Calculated properties

TaW2 [P-3m1]
functional: PET-MAD-S 1.6 (machine-learned potential)
volume: 16.5 Å³/atom

YAl2N3 [Cmc2_1, orthorhombic]
functional: DFT-PBEsol
volume: 12.4 Å³/atom

CdZnSnO4 [Pmma, orthorhombic]
functional: DFT-PBE
volume: 13.3 Å³/atom

MnZnO2 [P-6m2, hexagonal]
functional: DFT-PBEsol
remark: not the ground state
volume: 12.0 Å³/atom

B4As3N [P-43m]
functional: PET-OMAD-S+D3(BJ) (machine-learned potential)
volume: 11.2 Å³/atom

InGaP2 [Amm2, orthorhombic]
functional: PET-OMAD-S+D3(BJ) (machine-learned potential)
volume: 22.0 Å³/atom

aluminium orthophosphate [P2_1, monoclinic]
functional: DFT-PBE
volume: 16.2 Å³/atom
observed: AlPO4 (P3121): volume = 12.86 Å³/atom (diffraction)

BeZn5O6 [P31m]
functional: DFT-PBE
volume: 11.3 Å³/atom

rock-salt potassium fluoride
functional: DFT-PBEsol
volume: 18.7 Å³/atom
observed: volume = 19.11 Å³/atom (diffraction)

Mg2Zn3O5 [Cm, monoclinic]
functional: DFT-PBEsol
volume: 11.9 Å³/atom

chalcopyrite BeSnAs2 [I-42d]
functional: DFT-r2SCAN
volume: 22.2 Å³/atom

TiIn3O6 [R3]
functional: DFT-PBE
volume: 12.8 Å³/atom

LiAg2In2 [R-3m, rhombohedral]
functional: DFT-r2SCAN
volume: 19.4 Å³/atom

beta-GaAlO3
functional: DFT (LDA)
volume: 9.8 Å³/atom

K2PtH4 [I4/mmm, tetragonal]
functional: PET-OMat-S (machine-learned potential)
volume: 18.7 Å³/atom

In12P6As3BiSb2 [P1, triclinic]
functional: DFT-PBEsol
volume: 28.5 Å³/atom